Simulation summary

KGdS$_{2}$ (R-3m) / r²SCAN / computed band gap 2.8 eV [measured: KGdS2 (R-3m): band gap 3.76 eV (doped, band edge in photoluminescence excitation)]
CoAlSb$_{2}$Se$_{6}$ (Pmn2$_{1}$) / HSE / computed band gap 1.2 eV
Li2Rh3B2 (Pbam) / r²SCAN / volumetric mass density 7.43 g/cm³ / cohesive energy 5.08 eV/atom / total density of states (TDOS) at E$_{F}$ 0.16 per eV per atom
Th2BC2 (I4/mmm), no spin / r²SCAN / mean atomic volume 16 Å³ per atom
TlLuO$_{2}$ (R-3m) / r2SCAN+rVV10 / net spin moment 0.0 μB per atom
Cs$_{3}$CoO$_{3}$I (P2$_{1}$) / r2SCAN+U+rVV10 / mean atomic volume 33 Å³ per atom
Fe$_{2}$InCrSe$_{6}$ (P2$_{1}$/m) / r²SCAN / computed band gap 0.0 eV
K5IO6 (Cm) / r²SCAN / energy cost of O$_{2}$ loss 2.92 eV per molecule / mass loss as O$_{2}$ in the first decomposition step 15.3 %
RbBa$_{2}$Br$_{5}$ (I4/mcm) / GGA-PBE / E$_{f}$ -2.1 eV/atom
CdZnO$_{2}$ (P3m1) / HSE / computed band gap 1.5 eV
Sr$_{5}$CuF$_{12}$ (Cmm2) / r²SCAN / E$_{f}$ -3.8 eV/atom
GaAsO$_{4}$ (C2/m) / r2SCAN+U / volumetric mass density 5.19 g/cm³ [measured: GaAsO4 (hexagonal, P3121): density 4.2 g/cm³ (calculated from X-ray cell)]
CoNiBe3 (P4/mmm) / r²SCAN / mean atomic volume 8 Å³ per atom
CuBe$_{3}$ (P-4m2) / GGA-PBE / rigidity modulus 139 GPa / Young's modulus of elasticity 310 GPa
Cs$_{2}$AgHgF$_{6}$ (P4$_{2}$/mnm) / r²SCAN / computed band gap 0.8 eV
K$_{2}$BaOsO$_{6}$ (Fm-3m) / r²SCAN / net spin moment 0.0 μB per atom
MgTeO3·6H2O (R3) / r2SCAN+D3 / volumetric mass density 2.52 g/cm³ / energy above the convex hull of competing phases -5 meV atom⁻¹
Ba2BeBiN (Cmcm) / r²SCAN / E$_{f}$ -1.0 eV/atom
CuPdTi$_{2}$Se$_{4}$ (C2/m) / r2SCAN+rVV10 / E$_{f}$ -0.9 eV/atom
MoNICl$_{2}$ (P-1) / an optimally tuned hybrid with spin-orbit coupling / computed band gap 1.9 eV
Ba$_{2}$ZnN$_{2}$ (I4/mmm) / r2SCAN+rVV10 / volumetric mass density 5.52 g/cm³ / energy above the convex hull of competing phases -70 meV atom⁻¹ / cohesive energy 3.81 eV/atom
TaO(PO4) (P4/nmm) / GGA-PBE / volumetric mass density 5.63 g/cm³ / energy above the convex hull of competing phases 47 meV atom⁻¹ / cohesive energy 6.44 eV/atom
SnCl$_{2}$ (Amm2) / a learned potential, which relaxed it where DFT didn't / MLIP-relaxed volume 25.26 Å³ per atom
Sr3SbO (Pm-3m) / GGA-PBE / mean atomic volume 27 Å³ per atom